DFT results

r2SCAN predicts that the (101) surface of Ti2N (P42/mnm) (anti-rutile-type structure, 15.5 Å slab, relaxed in the 1×1 cell, cut between atomic planes 1.05 Å apart, with Ti outermost on both sides) (remark: r2SCAN probably overstates the clean faces' magnetism) has a work function of 3.46 eV.

r2SCAN gives a (0001)-oriented AlCTi2 surface (P6_3/mmc) (MAX-phase structure, 27.4 Å slab, relaxed in the 1×1 cell, cut between atomic planes 2.28 Å apart, with Ti outermost on one side and Al on the other) (remark: r2SCAN probably overstates the clean faces' magnetism) a work function (on the side cut with Ti outermost) of 3.83 eV and a work function (on the side cut with Al outermost) of 4.27 eV.

LDA on rescaled PBEsol geometries predicts that the (40-41) surface of Co (P63/mmc) (unreconstructed, terrace ending in a close pair of planes, vicinal to (10-10), second lowest-energy edge termination in PBEsol, whose least coordinated atom is Co with 6 neighbours) (remark: not checked against measurements) has a work function of 4.92 eV. Experimentally, Co (phase not stated) has a work function of 5 eV (typical literature value).

r2SCAN+rVV10 on rescaled PBEsol geometries gives the (4 3 -1) surface of Si2W (unreconstructed (110)-vicinal surface, C11b structure, PBEsol ground-state step termination at mid-range chemical potentials, 5-fold coordinated Si as least coordinated atom, stoichiometric) (remark: not checked against measurements) a work function of 4.44 eV.

r2SCAN predicts that cleavage through a sheet of interstitial H in the (100) plane of Mo (Im-3m) (2.52 H atoms/nm² (1 per 4 primitive surface cells), charge-neutral supercell, cleaved between atomic layers 1.58 Å apart, H on the relaxed cleavage surface) (remark: r2SCAN probably overstates the clean faces' magnetism) has a work function (of the face with H) of 4.34 eV.

r2SCAN predicts that the (0001) surface of PtCoO2 (R-3m) (delafossite structure, 17.8 Å slab, relaxed in the 1×1 cell, cut between atomic planes 2.00 Å apart, with O outermost on one side and Pt on the other) (remark: r2SCAN probably overstates the clean faces' magnetism) has a work function (on the side cut with O outermost) of 7.77 eV and a work function (on the side cut with Pt outermost) of 5.59 eV.

r2SCAN gives a (11-20)-oriented B2Zr surface (P6/mmm) (AlB2 prototype, 15.8 Å slab, stepped termination, in-plane cell 5.49 × 7.10 Å) a work function (the lower of its 2 distinct values) of 2.86 eV and a work function (the higher of its 2 distinct values) of 3.77 eV.

r2SCAN predicts that a (1 1 1)-oriented AuCu surface (P4/mmm) (L1_0 structure, 15.6 Å slab, relaxed in the 1×1 cell, cleaved between planes 2.23 Å apart, mixed Cu/Au termination on both sides) has a work function of 4.94 eV.

r2SCAN gives cleavage through a sheet of interstitial B in the (111) plane of Al (Fm-3m) (3.63 B atoms/nm² (1 per 4 primitive surface cells), charge-neutral supercell, cleaved between atomic layers 2.30 Å apart, B on the relaxed cleavage surface) a work function (of the face with B) of 4.18 eV.

r2SCAN predicts that a (1 1 1)-oriented HfN surface (Fm-3m) (15.7 Å slab model cleaved between layers separated by 1.31 Å to expose nitrogen and hafnium on opposite faces, atomic positions optimized in the 1×1 cell) (remark: r2SCAN probably overstates the clean faces' magnetism) has a work function (on the side cut with N outermost) of 6.30 eV and a work function (on the side cut with Hf outermost) of 4.52 eV.

RPBE on rescaled PBEsol geometries predicts that a (3 5 4)-oriented Ni surface (Fm-3m) (vicinal to (111), no surface reconstruction) (remark: not checked against measurements) has a work function of 4.58 eV. Experiment gives Ni (fcc, Fm-3m) a work function of 5.21 eV (He I UPS).

RPBE on rescaled PBEsol geometries gives the (13 11 -1) surface of Rh (Fm-3m) (vicinal to (110), no surface reconstruction) (remark: not checked against measurements) a work function of 4.41 eV.